First-principles data

Task: estimate the evGW@r2SCAN result for alpha-BaCu2Se2.
Answer: calculated minimum vertical band gap 1.279 eV and median optical excitation energy 4.673 eV
Experimentally, it has a band gap of 1.8 eV (powder, 295 K, diffuse reflectance).

Task: estimate the r2SCAN meta-GGA result for intermetallic TiPd2Al (P63/mmc).
Answer: density of states within about 0.2 eV of the Fermi energy 0.680 states/eV per atom

Task: estimate the r2SCAN meta-GGA result for hafnium aluminum oxide (Hf2AlO5) (Cmcm) (at the lattice parameters of Ti2AlO5).
Answer: mean distance to the closest neighbouring atom 1.858 Å and avg. NN distance at the Hf site (6 neighbors) 2.056 Å

Task: estimate the DFT-LDA result for inverse Heusler Fe2CoSi.
Answer: magnetization M 1.20 Bohr magnetons per atom
As measured, Fe2CoSi (F-43m) has a saturation moment per atom of 1.248 μB (inverse Heusler Xa (Hg2CuTi type)).